Computed values

compound	symmetry	case	functional	remark	result	lab value
Ti2N2O	Cmc21	+2.4% shear strain between [100] and [001]	PBE	-	me* 0.95 m_e	-
Cd₃Al₂Ge₃C₂	#187	at 3 GPa	PBEsol	-	average volume per atom 17.9 Å^3/atom	-
Re₃Mn₃In₂C₂	#99	-	WC	not the ground state	electronic density of states near the Fermi level (within about 0.2 eV) 0.961 states/eV per atom; spin polarisation near the Fermi level 2.38 %; largest local magnetic moment (spin contribution) 2.128 μB	-
ordered W₀.₅Mo₀.₅Te₂	#187	-	vdW-DF-cx	-	average volume per atom 25.1 Å^3/atom	-
luzonite-type In3GaAs4	P-43m	-1.5% biaxial strain in the (001) plane	PBE	-	E(ε) − E(0) 2.994 meV per atom; direction-averaged in-plane stress σip (positive for tension) -1.167 GPa	-
CdZnSSe	#25	+1% biaxial strain in the (010) plane	PBE	-	longest Se–neighbour distance in the first coordination sphere 2.665 Å; lattice strain perpendicular to the (010) planes -0.806 %	-
CsYO₂	#99	-	PBE	doubtful: it relaxed to a cell whose proportions differ from the given one's by over 8%	average volume per atom 23.8 Å^3/atom	-
ordered Sc₀.₅In₀.₅N	#12	+1.5% biaxial strain in the (001) plane	MACE-MPA-0 (machine-learned potential)	-	E(ε) − E(0) 5.253 meV per atom; direction-averaged in-plane stress σip (positive for tension) 4.460 GPa	-
Cd₂Zn₂S₃Se	#156	-	Stillinger-Weber (force field)	-	bulk modulus B 77 GPa	-
Pb₂SnTiO₆	#44	-	PBEsol+U	doubtful	me* 0.47 m_e	-
Sc₂InAlO₆	#146	-	LDA	-	calculated smallest direct gap 4.007 eV	-
RbSO2F	P21/m	+2% biaxial strain in the (001) plane	SevenNet-0 (machine-learned potential)	-	average volume per atom 21.8 Å^3/atom	unstrained RbSO2F (P21/m): volume 19.46 Å³/atom (diffraction)
wurtzite GaP	#186	-1.5% biaxial strain in the (0001) plane	PBEsol	without LO-TO splitting	highest phonon wavenumber at q = 0 (without LO–TO splitting) 372 cm^-1	unstrained GaP (F-43m): highest zone-centre phonon 364.2 cm⁻¹ (far-infrared ellipsometry)
InP	#166	-	PET-OMat-S+D3(BJ) (machine-learned potential)	-	E_f -0.11 eV atom⁻¹	InP (F-43m): formation enthalpy -88.7 kJ/mol (298 K)
LiHTa₂O₆	#146	-	rSCAN	-	hole eff. mass (directional harmonic avg.) 2.200 m_e	-
CaIn₂	#194	-	optB88-vdW	-	average volume per atom 27.8 Å^3/atom	-
HfVN₂	#123	spins ferromagnetic	LAK	doubtful	average volume per atom 10.9 Å^3/atom	-
PbGe₃S₄	#6	on the lattice of PbGe3Se4	r²SCAN+rVV10	-	average nearest-neighbor distance 2.464 Å; avg. 1NN shell distance (S site) 2.475 Å	-
Sn₂GePb₅	#156	+1.5% uniaxial strain along [0001]	PBEsol	-	cell length a 4.680 Å; lattice parameter c 31.41 Å; calculated density 7.504 g/cm^3; average nearest-neighbor distance 2.851 Å; shortest Ge–X distance (X in the first shell) 2.754 Å; longest Ge–neighbour distance in the first coordination sphere 2.821 Å	-
GeSi3O8	C2	-1.5% biaxial strain in the (001) plane	rigid-ion Morse (force field)	-	average volume per atom 14.0 Å^3/atom	-
LaBiAl2O6	I-42m	-	LDA	doubtful	hole eff. mass (directional harmonic avg.) 1.448 m_e	-
Cs₂Pb₂Br₃I₃	#65	-	PBEsol	-	average volume per atom 44.9 Å^3/atom	-
PbCoF₄	#140	-	r2SCAN	-	magnetic moment per atom 0.50 Bohr magnetons per atom	-
Si₂CGe	#187	at 2 GPa	rVV10	-	ΔV/V0 -9.213 %	-
Cs4SrNi3F12	R-3m	-	PBE+U	-	cell length a 6.394 Å; lattice parameter c 31.02 Å	-
BaLi₂Se₂	#139	-	LDA	-	single-crystal elastic constant C13 26.78 GPa; single-crystal elastic constant C33 75.28 GPa; single-crystal elastic constant C44 25.07 GPa; VRH Poisson's ratio 0.243; aggregate compressional wave velocity VP 4.163 km s⁻¹; transverse acoustic velocity vT in polycrystalline form 2.426 km s⁻¹	-
RbBr₂I	#123	-	PBEsol	-	average volume per atom 55.5 Å^3/atom	-
ordered Zr₀.₅Ti₀.₅O₂	#11	at 3 GPa	GLLB-SC	doubtful: the cell's symmetry or starting geometry may have kept it from a lower structure	hole eff. mass (directional harmonic avg.) 3.088 m_e	-
SrPbZr2O6	Amm2	on the lattice of CaPbZr2O6	HSEsol	-	calculated band gap 4.48 eV	-
Sr₂HfRuO₆	#87	-	SevenNet-l3i5 (machine-learned potential)	-	lowest zone-center optical phonon frequency (negative if imaginary) -45.99 cm^-1	-
SiAl	Cmmm	-	PET-OMAD-S (machine-learned potential)	-	E_f 0.19 eV atom⁻¹	-
In3SbSeTe5	Cm	-	PET-OMAD-S (machine-learned potential)	-	lowest zone-center optical phonon frequency (negative if imaginary) 28.90 cm^-1	-